Experimentally, ZnSeO3 (Pbca) has a = 6.225, b = 11.976, c = 7.188 Å (diffraction, on the paper's own axes).
Task: estimate the BLYP result for zinc selenite (space group Pbca, #61).
Answer: a-axis lattice constant 7.265 Å, b-axis lattice constant 11.723 Å and c lattice constant 7.826 Å

Experiment gives TmCd (Pm-3m) a = 3.645 Å (diffraction).
Q: What does vdW-DF2 give for CsCl-type TmCd (space group Pm-3m, #221)?
A: The a-axis lattice constant is 3.777 Å.

Experiment gives EuWO4 (I41/a) a = 5.411, c = 11.936 Å (scheelite type).
Task: estimate the PBE+D3 result for scheelite-type europium(II) tungstate (remark: D3 may have made this false).
Answer: a-axis lattice constant 5.377 Å and c lattice constant 11.733 Å

Task: estimate the AM05 result for ScSI (space group Pmmn, #59) (remark: it relaxed far from the starting structure).
Answer: a-axis lattice constant 3.874 Å, b-axis lattice constant 5.056 Å and c lattice constant 13.716 Å

Q: What does optB88-vdW give for CsLaP4O12 (space group P21, #4)?
A: The a-axis lattice constant is 7.255 Å, the b-axis lattice constant is 9.332 Å, the c lattice constant is 8.849 Å and the β is 99.37 degrees.

In the lab, PrScO3 (Pnma) shows a = 5.78, b = 8.025, c = 5.608 Å (diffraction, on the paper's own axes).
Task: estimate the PBE+D3 result for orthorhombic praseodymium scandate.
Answer: a-axis lattice constant 5.812 Å, b-axis lattice constant 8.049 Å and c lattice constant 5.611 Å

In the lab, RhSb3 (Im-3) shows a = 9.23 Å (CoAs3 type).
Task: estimate the HSE06 result for rhodium triantimonide (space group Im-3, #204).
Answer: a-axis lattice constant 9.250 Å

In the lab, SrO2 (I4/mmm) shows a = 5.03 Å (CaC2 type, larger face-centred tetragonal cell).
Q: What does HSE06+D3 give for strontium peroxide (space group I4/mmm, #139)?
A: The a-axis lattice constant is 3.503 Å and the c lattice constant is 6.581 Å.